Pb2SeTe (Pmn21) was studied in evGW0@PBEsol, where its calculated energy gap equals 0.85 eV. Experimentally, PbSe0.5Te0.5 (alloy, Fm-3m) has a band gap of 0.3 eV (300 K, optical gap).